Calculated properties

Within r2SCAN-L, the (110) face of intermetallic Ti$_3$MoGa$_2$ [P4/mmm] (d$_{slab}$ = 11.3 Å) is found to have an E$_{vac}$ − E$_F$ of 4.41 eV.

Within WC, the (010) face of calcium nickel phosphide (CaNi$_2$P$_4$) [Fddd] (d$_{slab}$ = 11.5 Å) is found to have an E$_{vac}$ − E$_F$ of 3.68 eV.

Within HSE06, a Se dopant on a S site (Se$_{\mathrm{S}}$) in a sheet of indium bismuth sulfide (InBiS) (1 out of 12) is found to have a ΔE$_{sub}$ of -0.01 eV.

Within PBEsol, Sc2Zr2Ti3MnP4 [Cmm2] is found to have a formation energy from the elements of -1.11 eV per atom.

The (110) face of ordered In$_{0.5}$Ga$_{0.5}$Sb [Pmc2$_1$] (d$_{slab}$ = 15.4 Å) was studied in HSE06, where its theoretical band-gap energy equals 1.02 eV. Measurements on bulk In0.5Ga0.5Sb (alloy, F-43m) find a band gap of 0.43 eV.

Within PET-OMat-S (machine-learned potential), a Cd dopant on an In site (Cd$_{\mathrm{In}}$) in intermetallic MgLaAgIn [F$\bar{4}$3m] (1 out of 8) is found to have a ΔE$_{sub}$ of 0.26 eV.

The (11-20) surface of LaY4Se5 [R-3m] (6.1 Å film) was studied in r2SCAN+D3(BJ), where its electronic density of states near the Fermi level (within about 0.2 eV) equals 0.619 states/eV per atom.

An As dopant on a Ge site (As$_{\mathrm{Ge}}$) (next to 6 Pd and 3 Sc) in scandium palladium germanide (ScPdGe) [P31m] (1 out of 9) was studied in OFR2, where its electronic density of states near the Fermi level (within about 0.4 eV) equals 0.539 states/eV per atom.

Within HSE06, the (10$\bar{1}$0) face of lanthanum aluminum antimonide (La$_6$AlSb$_2$) [P$\bar{6}$2m] (d$_{slab}$ = 7.3 Å) is found to have an E$_{vac}$ − E$_F$ of 2.62 eV.

Ge$_4$C [P$\bar{1}$] was studied in SG4, where its electronic density of states near the Fermi level (within about 0.4 eV) equals 0.083 states/eV per atom.

Within HSEsol, a Cd dopant on a Zr site (Cd$_{\mathrm{Zr}}$) in zirconium zinc nitride (Zr$_3$Zn$_3$N) [Fd$\bar{3}$m] (1 out of 12) is found to have an electronic density of states near the Fermi level (within about 0.4 eV) of 0.448 states/eV per atom.

Within vdW-DF3-opt2, copper titanium germanide (CuTiGe) [Pnma] (remark: doubtful: it includes the strain energy of another functional's geometry) is found to have a formation energy from the elements of -0.46 eV per atom.

Ti4As3 [I-43d] was studied in PBEsol+DMFT, where its largest paramagnetic-state d-shell local moment at long times equals 0.188 Bohr magnetons and its largest instantaneous d-shell moment m$_{inst}$ equals 1.655 Bohr magnetons.

cobalt vanadium oxide (CoVO$_4$) [Cmcm] was studied in PBEsol, where its cell volume per atom equals 10.5 Å³/atom.

Within MS-B86bl, tantalum (Ta) [Pm$\bar{3}$n] is found to have a cell volume per atom of 18.2 Å³/atom. In the lab, Ta (P-421m) shows a volume of 18.34 Å³/atom (diffraction).

A Zn dopant on a Ga site (Zn$_{\mathrm{Ga}}$) in Ti$_2$MnIr$_2$CuGa$_2$ [P$\bar{4}$m2] (1 out of 8) was studied in r2SCAN, where its electronic density of states near the Fermi level (within about 0.4 eV) equals 0.366 states/eV per atom.

The neutral Au self-interstitial (Au$_{\mathrm{i}}$) in intermetallic La$_3$Au$_3$Zn$_8$ [P$\bar{1}$] (cell size N$_{atoms}$ = 28) was studied in PBEsol, where its electronic density of states near the Fermi level (within about 0.4 eV) equals 0.492 states/eV per atom.

The (100) face of intermetallic Au$_2$Zn$_3$ [Fdd2] (d$_{slab}$ = 9.2 Å) was studied in HSE06, where its electronic density of states near the Fermi level (within about 0.2 eV) equals 0.264 states/eV per atom.

Within mBJ, ordered Zn$_{0.2}$Cd$_{0.8}$Se$_{0.4}$S$_{0.6}$ [C2] is found to have an optical transition energy (median) of 6.750 eV.

Within LDA, ZrSnS3Te [P3m1] is found to have an electronic density of states near the Fermi level (within about 0.4 eV) of 0.161 states/eV per atom.

Within SevenNet-0 (machine-learned potential), silver gold sulfide (AgAuS$_2$) [C2/m] is found to have a formation energy from the elements of -0.03 eV per atom.

Within AM05, the neutral Sc self-interstitial (Sc$_{\mathrm{i}}$) in scandium hafnium antimonide (ScHfSb) [P4/nmm] (cell size N$_{atoms}$ = 24) is found to have an electronic density of states near the Fermi level (within about 0.4 eV) of 0.842 states/eV per atom.

A Pb dopant on an Al site (Pb$_{\mathrm{Al}}$) in intermetallic Rh$_3$Al [P4/mbm] (1 out of 8) was studied in PBEsol, where its electronic density of states near the Fermi level (within about 0.4 eV) equals 0.865 states/eV per atom.

The (110) face of intermetallic FeCoNi$_3$ [I4mm] (d$_{slab}$ = 5.2 Å) was studied in r2SCAN, where its theoretical band-gap energy equals 0.00 eV.